Computed values

| Compound | Symmetry | System | measured | Method | Result |
|---|---|---|---|---|---|
| bcc vanadium | - | - | plasma energy 5.16 eV (Drude fit by eye to infrared optical constants) | DFT-r2SCAN | D(E) averaged from about 0.2 eV below to about 0.2 eV above EF 1.663 states/eV per atom; mean Fermi speed 4.139 10⁵ m/s; directionally averaged bare plasma frequency 8.192 eV; product of resistivity and electron mean free path, averaged over directions 3.540 10⁻¹⁶ Ω m² |
| TiWPtCu | P4mm | - | - | DFT-r2SCAN | D(E) averaged from about 0.2 eV below to about 0.2 eV above EF 0.955 states/eV per atom; mean Fermi speed 2.241 10⁵ m/s; directionally averaged bare plasma frequency 3.482 eV; Drude plasma frequency for light polarized in the basal plane 3.810 eV; Drude ħω_p (c-axis component) 2.708 eV; product of resistivity and electron mean free path, averaged over directions 10.75 10⁻¹⁶ Ω m² |
| NbMo | Pm-3m | - | - | DFT-PBEsol | D(E) averaged from about 0.2 eV below to about 0.2 eV above EF 0.581 states/eV per atom; directionally averaged bare plasma frequency 8.511 eV; product of resistivity and electron mean free path, averaged over directions 6.224 10⁻¹⁶ Ω m² |
| ZnIn2 | Fm-3m | on the lattice of AuIn2 | - | WC | D(E) averaged from about 0.2 eV below to about 0.2 eV above EF 0.352 states/eV per atom |
| B2 AuZn | Pm-3m | +0.5% uniaxial strain along [111] | - | DFT-PBE | D(E) averaged from about 0.2 eV below to about 0.2 eV above EF 0.237 states/eV per atom; mean Fermi speed 15.39 10⁵ m/s; directionally averaged bare plasma frequency 9.448 eV; Drude plasma frequency for light polarized in the basal plane 9.410 eV; Drude ħω_p (c-axis component) 9.525 eV; product of resistivity and electron mean free path, averaged over directions 8.379 10⁻¹⁶ Ω m² |
| TiNbRu2 | P4/mmm | - | - | DFT-PBEsol | D(E) averaged from about 0.2 eV below to about 0.2 eV above EF 0.753 states/eV per atom; mean Fermi speed 3.537 10⁵ m/s; modulus of rigidity (Hill average) 91.72 GPa; modulus of elasticity (Hill average) 244.6 GPa; c11 383.9 GPa; c12 158.9 GPa |
| merenskyite (palladium ditelluride) | - | -0.8% biaxial strain in the (0001) plane | - | DFT-PBE | D(E) averaged from about 0.2 eV below to about 0.2 eV above EF 0.462 states/eV per atom; mean Fermi speed 7.162 10⁵ m/s |
| InAlSi | F-43m | - | - | PBEsol+D3(BJ) | D(E) averaged from about 0.2 eV below to about 0.2 eV above EF 0.251 states/eV per atom; mean Fermi speed 9.710 10⁵ m/s |
| rock-salt scandium mononitride | Fm-3m | - | - | DFT-PBEsol | D(E) averaged from about 0.2 eV below to about 0.2 eV above EF 0.030 states/eV per atom; modulus of rigidity (Hill average) 166.3 GPa; modulus of elasticity (Hill average) 396.3 GPa; c11 429.4 GPa; c12 106.3 GPa; c44 169.6 GPa |
| cubic titanium dihydride | - | - | - | WC | D(E) averaged from about 0.2 eV below to about 0.2 eV above EF 0.567 states/eV per atom; mean Fermi speed 1.930 10⁵ m/s |
| WSi | Pm-3m | - | - | DFT-PBE | D(E) averaged from about 0.2 eV below to about 0.2 eV above EF 1.090 states/eV per atom; mean Fermi speed 4.480 10⁵ m/s |
| RuIrPtCu | P3m1 | - | - | optB86b-vdW | D(E) averaged from about 0.2 eV below to about 0.2 eV above EF 1.029 states/eV per atom; mean Fermi speed 4.017 10⁵ m/s |
| Al2BSb3 | P3m1 | - | - | SCAN | D(E) averaged from about 0.2 eV below to about 0.2 eV above EF 0.035 states/eV per atom |
| LaIn3 | Pm-3m | +4.5% uniaxial strain along [110] | - | DFT (LDA) | D(E) averaged from about 0.2 eV below to about 0.2 eV above EF 0.488 states/eV per atom |
| tetragonal hafnium dihydride | - | -0.8% biaxial strain in the (001) plane | - | DFT-PBE | D(E) averaged from about 0.2 eV below to about 0.2 eV above EF 0.183 states/eV per atom; mean Fermi speed 4.734 10⁵ m/s |
| fluorite-type CoSi2 | Fm-3m | - | - | vdW-DF-cx | D(E) averaged from about 0.2 eV below to about 0.2 eV above EF 0.349 states/eV per atom; mean Fermi speed 7.399 10⁵ m/s |